compound	symmetry	system	method	remark	result	experiment
ordered W₀.₅Mo₀.₅O₃	Pm, no. 6	-	DFT (LDA)	-	theoretical band gap 1.3 eV	-
spinel MgSc₂S₄	-	neutral V_S center, 28-atom cell, μ_i = μ_i(pure element)	PET-MAD-S 1.6+D3(BJ) (machine-learned potential)	-	formation energy 4.9 eV	-
ordered Mg₀.₆Zn₀.₄S	I4/mmm, no. 139	neutral V_S center (next to 4 Mg and 2 Zn), 50-site supercell	DFT (PBE)	-	theoretical widest gap near the Fermi level 0.673 eV	-
Ta₂TiC₃(100) slab	C2/m, no. 12	d_slab = 6.6 Å	PET-OMat-S (machine-learned potential)	-	surface energy 1.5 J/m2	-
MoSeTe	P6̄m2, no. 187	neutral Fᵢ center, 24-atom cell, μ_i = μ_i(pure element)	rev-vdW-DF2	-	formation energy -0.6 eV	-
AlTaO₄(001) slab	C2/m, no. 12	d_slab = 6.2 Å	DFT (r2SCAN)	doubtful: it includes the strain energy of another functional's geometry	surface energy 1.0 J/m2	-
ZnSiN₂	R3m, no. 160	-	DFT (PBEsol)	-	lowest optical phonon at the zone centre (negative if imaginary) 163.5 cm⁻¹	-
TiWN(112̄0) slab	P3m1, no. 156	d_slab = 7.5 Å	DFT (PBEsol)	-	mean distance to the nearest neighbour 2.021 Å; distance between the film's outermost nuclei 5.983 Å; shortest distance between two atoms 1.957 Å	-
PaSb₂(100) slab	P4/nmm, no. 129	d_slab = 6.4 Å	DFT (PBEsol)	-	density of states within about 0.2 eV of the Fermi level 1.453 states/eV per atom	-
Pb₈TeSSe₆	P2/m, no. 10	-	MACE-MPA-0 (machine-learned potential)	-	volume 31 Å³/atom	-
ordered In₀.₆Al₀.₄P(112̄0) slab	R3m, no. 160	d_slab = 8.1 Å	PET-OMat-S (machine-learned potential)	-	surface energy 0.6 J/m2	-
HfZrGe₂O₈	I4̄, no. 82	neutral Hf_Ge center (site 2 of 2), 24-site supercell	DFT (PBEsol)	-	mean outward shift of the defect site's first shell of neighbours 0.175 Å; largest shift of a host atom 0.181 Å	-
GaS	P6₃mc, no. 186	isolated sheet, 2L	HSE06@PBE	-	ionization energy 6.4 eV	GaS (P63/mmc): ionisation energy = 6.5 eV
Sc2InN3	P21/m	neutral N vacancy (next to 1 In and 5 Sc), 24-atom cell	DFT (PBEsol)	doubtful	net spin moment of the cell 0.003 μB; largest spin moment on one atom 0.000 μB	-
CaAg	Cmcm, no. 63	-	DFT (PBE)	-	volume 27 Å³/atom	volume = 27.22 Å³/atom (diffraction)
Hf3NbN4	Pm-3m	O substituting for N (next to 6 Hf), 1 in 16	DFT (PBEsol)	-	substitution energy -1.0 eV	-